rutile-type ruthenia, -0.5% strain applied along the [001] axis by DFT (PBEsol) → mean atomic volume 10.3 A^3/atom; vs experimental value: unstrained RuO2 (P42/mnm): volume = 10.46 Å³/atom (diffraction)
ordered In₀.₅Al₀.₅P (space group P4̄m2) by GW (G0W0 from PBEsol) → calculated band-gap energy 2.03 eV; vs experimental value: In0.5Al0.5P (alloy, F-43m): smallest direct gap = 2.61 eV (film, 6e+17 carriers per cm³, p-type cladding layer in laser structure, photoreflectance)
AgY (space group Pm3̄m) by DFT (PBEsol) → density of states N(E) averaged over approximately E_F ± 0.4 eV 0.817 states/eV per atom, highest phonon frequency at q = 0 for the cell used in the calculation 152.4 cm-1
ScInAlN3 (space group P3m1) by DFT (PBEsol) → m_h* (harmonic average over directions) 0.679 m_e, G_Hill 128.8 GPa, Hill Young's modulus E_H 321.6 GPa, C11 407.6 GPa, C12 132.2 GPa
inverse perovskite AlSc₃N by PET-MAD-S 1.6 (machine-learned potential) → ΔE_f -1.23 eV/atom
Ti2ZrC3 (space group P-3m1) by DFT (PBEsol) → mean atomic volume 10.8 A^3/atom
rock-salt zinc monoselenide by DFT (PBE) → ΔE_f -0.40 eV/atom; vs experimental value: ZnSe (F-43m): formation enthalpy = -163 kJ/mol (298 K)
wurtzite zinc monoxide (space group P6₃mc), +0.75% strain applied along the [0001] axis by WC → min. optical phonon freq. at Γ (imag. as negative) 81.90 cm-1
AlGaInAs₃ (space group Imm2) by MS2 (remark: doubtful: it includes the strain energy of another functional's geometry) → ΔE_f -0.37 eV/atom
face-centered cubic elemental lead by DFT (PBEsol) → mean atomic volume 30.1 A^3/atom; vs experimental value: volume = 30.33 Å³/atom (diffraction)
MgCdSe2 (space group P3m1) by DFT (PBE) → effective mass of electrons 0.13 m_e
A15 Ta3Au (space group Pm-3n) by MS2 → density of states N(E) averaged over approximately E_F ± 0.2 eV 1.397 states/eV per atom
rock-salt zirconium monoboride (space group Fm3̄m) by DFT (PBEsol) → density of states N(E) averaged over approximately E_F ± 0.2 eV 0.577 states/eV per atom, mean Fermi speed 6.470 10⁵ m/s, orientationally averaged unscreened plasma frequency 6.797 eV, bulk resistivity × MFP, directional mean 7.183 10⁻¹⁶ Ω m²
rutile GeO2 (space group P42/mnm), at 6 GPa by r2SCAN+D3(BJ) → calculated smallest direct gap 2.715 eV; vs experimental value: GeO2 (rutile, P42/mnm) at ambient pressure: band gap = 4.68 eV (10 K, optical absorption)
BAlSb₂ (space group R3m) by DFT (LDA) → calculated band-gap energy 0.00 eV
CaPd2As2 (space group I4/mmm) by DFT (PBEsol) → C33 157.6 GPa, C44 34.57 GPa, polycrystalline Poisson's ratio ν (Hill average) 0.362, longitudinal sound velocity v_l (polycrystalline) 4.434 km/s, polycrystalline transverse sound velocity 2.063 km/s, Θ_D (elastic) 261.1 K; vs experimental value: Debye temperature = 276 K (ThCr2Si2-type, collapsed tetragonal, single crystal, calorimetric, low-temperature heat capacity)
ordered Nb₀.₂₅Ta₀.₇₅ (space group P4/mmm), lattice fixed to that of NbMo₃ by DFT (PBEsol) → basal-plane ρλ 3.888 10⁻¹⁶ Ω m², ρ_0 × λ (∥ c) 3.825 10⁻¹⁶ Ω m²
hexagonal trisodium antimonide (space group P6₃/mmc) by DFT (PBEsol) → effective mass of electrons 0.07 m_e
ordered Mg₀.₅Zn₀.₅O (space group P4̄m2), biaxial ε_∥ = -1%, (100) plane by rigid-ion Morse (force field) → E(ε) − E(0) 1.476 meV atom⁻¹, average in-plane stress (σ_xx + σ_yy)/2 (tensile > 0) -1.966 GPa
zinc-blende aluminium arsenide, lattice fixed to that of GaAs by GW (G0W0 from PBE) → calculated band-gap energy 2.05 eV; vs experimental value: unstrained AlAs (F-43m): band gap = 2.16 eV (298 K)
δ-titanium(II) hydride, pressurized to 2 GPa by DFT (PBE) → density of states N(E) averaged over approximately E_F ± 0.2 eV 0.576 states/eV per atom, mean Fermi speed 1.913 10⁵ m/s
lithium zirconium nitride (space group P3̄m1), +1% strain applied along the [112̄0] axis by HSE06@PBE → calculated smallest direct gap 3.726 eV
L12 Ag3Au (space group Pm-3m) by BLYP → mean atomic volume 19.3 A^3/atom
NaCl-type baria by DFT (PBEsol) → effective mass of electrons 0.49 m_e; vs experimental value: BaO (phase not stated): electron mass = 0.86 m_e (500 to 700 K, polaron, Hall mobility)
MoTaC₂ (space group P6̄m2) by DFT (LDA) → density of states N(E) averaged over approximately E_F ± 0.2 eV 0.488 states/eV per atom, mean Fermi speed 3.785 10⁵ m/s
CdPbSe₂ (space group R3̄m) by PET-OMAD-S (machine-learned potential) (remark: without LO-TO splitting) → highest Γ-point phonon frequency 157 cm-1
TaHfC (space group P3m1) by PET-MAD-S 1.6 (machine-learned potential) → ΔE_f -0.76 eV/atom
H2CdO2 (space group P-3m1), +1% biaxial strain in the (0001) plane by HSE06@PBE → calculated band-gap energy 3.20 eV; vs experimental value: H2CdO2 (P-3m1): band gap = 4.45 eV (nanostructure, 40 nm, optical absorption)
B2 AgSc (space group Pm3̄m) by DFT (r2SCAN) (remark: without LO-TO splitting) → highest Γ-point phonon frequency 165 cm-1
ordered Si₀.₅Ge₀.₅ (space group Pmma) by DFT (PBEsol) (remark: doubtful: the gap is so narrow that the bands may be inverted) → m_h* (harmonic average over directions) 0.138 m_e
IrPtRuNb (space group P4mm) by DFT (PBEsol) → ρ(300 K) 17.5 uOhm cm
AlMoTaTi (space group P4mm) by DFT (r2SCAN) → density of states N(E) averaged over approximately E_F ± 0.2 eV 0.482 states/eV per atom, G_Hill 80.04 GPa, Hill Young's modulus E_H 207.2 GPa, C11 276.9 GPa, C12 125.7 GPa, C13 116.7 GPa